Calculated properties

When PtBaSe6 [No. 2] is calculated with DFT-HSE06, the calculated smallest direct gap is 1.429 eV.

When BiSbAlS4Cl [No. 8] is calculated with DFT (LDA), the calculated smallest direct gap is 1.484 eV.

We ran DFT-r2SCAN on BiRb3Se4 [No. 217] and found that its calculated smallest direct gap is 0.979 eV.

When CBrN [No. 59] (4 GPa) is calculated with HSE06+D3, the calculated smallest direct gap is 6.261 eV.

We ran evGW0@PBEsol on ZrSn2O6 [P-31m] and found that its calculated smallest direct gap is 5.046 eV.

We ran B3LYP on ordered Cs0.5Rb0.5H [No. 160] and found that its calculated smallest direct gap is 4.050 eV.

We ran DFT (LDA) on Mo3WS6Te2 [No. 156] ((0001) in-plane biaxial strain of +1.2%) and found that its calculated smallest direct gap is 1.127 eV.

We ran mTASK on Al2GaIn2Sb5 [No. 119] and found that its calculated smallest direct gap is 1.162 eV.

When ordered Si0.5Ge0.5 [No. 156] (1.5 GPa) is calculated with GW (G0W0 from PBEsol), the calculated smallest direct gap is 1.360 eV.

We ran DFT-HSE06 on CdSiN2 [I-42d] (-2.4% biaxial strain in the (001) plane) and found that its calculated smallest direct gap is 3.742 eV, its energy relative to the unstrained cell is 10.04 meV/atom and its mean in-plane stress, positive in tension is -5.875 GPa.

We ran rSCAN on La2GeTiO6 [No. 148] and found that its calculated smallest direct gap is 1.532 eV.

We ran DFT-PBEsol on TiAgNaF6 [No. 149] and found that its calculated smallest direct gap is 2.503 eV.

When GaHgBr4 [No. 2] (same cell size and shape as HgGaCl4) is calculated with HSE06+D3(BJ), the calculated smallest direct gap is 3.450 eV.

We ran optB86b-vdW on Sc2Se3 [No. 15] and found that its calculated smallest direct gap is 0.829 eV. In the lab, Sc2Se3 (Fddd) shows a band gap of 2.13 eV.

We ran WC on Cd4BeS5 [No. 82] (2 GPa) and found that its calculated smallest direct gap is 1.552 eV.

When Al3B2P3As2 [No. 160] ((0001) in-plane biaxial strain of -0.75%) is calculated with HSEsol, the calculated smallest direct gap is 1.387 eV, the energy relative to the unstrained cell is 1.336 meV/atom and the mean in-plane stress, positive in tension is -1.656 GPa.

When Li2NaBrI2 [No. 139] (4 GPa) is calculated with DFT-HSE06, the calculated smallest direct gap is 5.618 eV.

When ZnCaBaCs2Se4 [No. 8] ((010) in-plane biaxial strain of +3%) is calculated with DFT-r2SCAN, the calculated smallest direct gap is 2.036 eV.

We ran DFT (LDA) on CdSbP [No. 5] and found that its calculated smallest direct gap is 0.566 eV.

When TlLi2AsI6 [No. 148] is calculated with evGW0@r2SCAN, the calculated smallest direct gap is 3.284 eV.

We ran DFT-HSE06 on AgLaO2 [P63/mmc] and found that its calculated smallest direct gap is 3.236 eV.

When Lu2YF3Br6 [No. 12] (under uniaxial strain of -1% in the [001] direction) is calculated with HSE06+D3(BJ), the calculated smallest direct gap is 5.000 eV, the energy relative to the unstrained cell is 0.313 meV/atom and the uniaxial stress, positive in tension is -0.368 GPa.

We ran DFT-HSE06 on NaRbTeCl6 [No. 149] (under uniaxial strain of -1.2% in the [1-100] direction) and found that its calculated smallest direct gap is 3.983 eV.

When PtAgCsF6 [No. 149] is calculated with r2SCAN-L, the calculated smallest direct gap is 2.205 eV.

We ran TASK on AlGa3As3P [No. 160] and found that its calculated smallest direct gap is 1.861 eV.

We ran DFT-HSE06 on Ga4C3 [R-3m] (+0.8% biaxial strain in the (0001) plane) and found that its calculated smallest direct gap is 2.047 eV, its energy relative to the unstrained cell is 2.041 meV/atom and its mean in-plane stress, positive in tension is 3.265 GPa.

We ran DFT (LDA) on ordered AlAs0.4Sb0.6 [No. 160] and found that its calculated smallest direct gap is 0.529 eV.

When LuHOSe [P21/m] is calculated with HISS, the calculated smallest direct gap is 4.165 eV.

We ran r2SCAN0 on ZnCd2Se3 [No. 119] and found that its calculated smallest direct gap is 2.599 eV. In the lab, ZnCd2Se3 (alloy, P63mc) shows a band gap of 1.99 eV (295 K, photoluminescence).

When CuH2N [No. 113] is calculated with DFT (LDA) (remark: doubtful: it relaxed to a cell whose proportions differ from the given one's by over 8%), the calculated smallest direct gap is 0.197 eV.

When Li2RbCsS2 [No. 99] is calculated with PBE0, the calculated smallest direct gap is 4.458 eV.

When β-BeO is calculated with RS-DDH, the calculated smallest direct gap is 10.61 eV. When BeO (P63mc) is measured, the band gap is 10.6 eV.